hexagonal AsLi₃ (P6/mmm) by DFT-PBE (remark: doubtful) => lowest optical phonon at the zone centre (negative if imaginary) 79.59 cm⁻¹, mean electronic relative permittivity 5.478, long-wavelength refractive index (mean over directions) 2.341; vs experiment: AsLi3 (P63/mmc): refractive index 2.28 (at 589 nm, only one index listed)
cubic AgNbO₃ (Pm-3m) by DFT-PBEsol => volume 12 Å³/atom; vs experiment: AgNbO3 (Pbcm): volume 12.15 Å³/atom (292 K, diffraction)
hexagonal In₃IrV₂ (P6₃/mmc) by DFT-PBE => lattice constant a 5.727 Å, lattice constant c 8.220 Å
AgCrSe2 (R3m), +1% biaxial strain in the (0001) plane, other dimensions held by PBE0 => net moment 0.8 μB/atom; vs experiment: unstrained AgCrSe2 (hexagonal delafossite-type, polar R3m): saturation moment per atom 0.7 μB (single crystal, in a saturating field, pulsed-field magnetization)
BAl3Sb2As2 (Amm2) by DFT-PBE => volume 24 Å³/atom
orthorhombic ordered RuCl₁.₅Br₁.₅ (Amm2) by vdW-DF-C09 (remark: without LO-TO splitting) => top optical phonon 333 cm-1
orthorhombic CHf₄N₃ (Cmmm), -3% strain applied along the [100] axis by PET-MAD-S 1.6 (machine-learned potential) => volume 12 Å³/atom
tetragonal ordered Zn₀.₈Cd₀.₂S (I-4m2) by SevenNet-0 (machine-learned potential) => volume 21 Å³/atom
InGaBi2 (P3m1) by DFT (LDA) => volume 34 Å³/atom
trigonal HfO₆Zr₂ (P-3m1) by MACE-MPA-0 (machine-learned potential) => volume 11 Å³/atom
tetragonal MgO₂Sn (P4mm) by vdW-DF2 => hole mass (harmonic mean over directions) 1.875 m_e
tetragonal Cl₁₀CoCs₆Zn (I-42m), -1.6% strain applied along the [110] axis by revPBE => net moment 0.2 μB/atom